{"compound": "delta-vanadium pentoxide", "method": "PBEsol+U", "volume [Å³ per atom]": 10.1, "observed": "V2O5 (Pmmn): volume = 12.65 Å³/atom (diffraction)"}
{"compound": "pyrite-type PtP2", "space_group": "Pa-3", "method": "rev-vdW-DF2", "volume [Å³ per atom]": 15.9, "observed": "volume = 15.40 Å³/atom (diffraction)"}
{"compound": "PbInS2", "space_group": "P4/mmm", "method": "AM05", "volume [Å³ per atom]": 24.2}
{"compound": "rhodium", "space_group": "Fm-3m", "method": "PBEsol", "volume [Å³ per atom]": 13.5, "observed": "volume = 13.75 Å³/atom (diffraction)"}